{"compound": "SnS", "space_group": "Cmc21", "method": "HSE06", "calculated minimum direct energy gap [eV]": 1.58, "measured": "SnS (orthorhombic puckered-layer (Pmcn), Pnma): smallest direct gap = 1.28 eV (300 K, polarized reflection/transmission)"}
{"compound": "ScAlO3", "space_group": "P63/mmc", "method": "r2SCAN", "calculated minimum direct energy gap [eV]": 5.13}
{"compound": "rhombohedral potassium platinum selenide KPt2Se3", "space_group": "R-3m, rhombohedral", "method": "HSE06", "calculated minimum direct energy gap [eV]": 1.56}
{"compound": "NaLiBa2F6", "space_group": "P4/mbm", "method": "HSE06", "calculated minimum direct energy gap [eV]": 8.55}
{"compound": "tetragonal thallium gold niobium oxide Tl2AuNbO4", "space_group": "P4/mmm, tetragonal", "method": "HSE06", "calculated minimum direct energy gap [eV]": 1.55}
{"compound": "Mg4CdZnN4", "space_group": "I212121", "method": "HSE06", "calculated minimum direct energy gap [eV]": 1.58}
{"compound": "cubic Ba2MnPoO6", "space_group": "Fm-3m, cubic", "method": "r2SCAN+U", "calculated minimum direct energy gap [eV]": 0.61}
{"compound": "orthorhombic LiSbS2", "space_group": "Pnma, orthorhombic", "method": "PBE", "calculated minimum direct energy gap [eV]": 1.64}
{"compound": "triclinic iron vanadium molybdenum oxide FeVMoO7", "space_group": "P-1, triclinic", "method": "r2SCAN+U", "calculated minimum direct energy gap [eV]": 2.75}
{"compound": "monoclinic cobalt gold chloride CoAu3Cl6", "space_group": "C2/m, monoclinic", "method": "HSE06", "calculated minimum direct energy gap [eV]": 2.01}
{"compound": "orthorhombic potassium copper tantalum sulfide K2CuTaS4", "space_group": "Fddd, orthorhombic", "method": "r2SCAN+rVV10", "calculated minimum direct energy gap [eV]": 2.68}
{"compound": "CuBr", "space_group": "Fm-3m", "method": "HSEsol", "calculated minimum direct energy gap [eV]": 3.67, "density [g/cm^3]": 6.36, "energy above the convex hull of competing phases [meV/atom]": 151, "measured": "CuBr (zinc blende, F-43m): band gap = 2.91 eV (300 K); CuBr (γ, F-43m): density = 5.132 g/cm³ (289 K, pycnometry)"}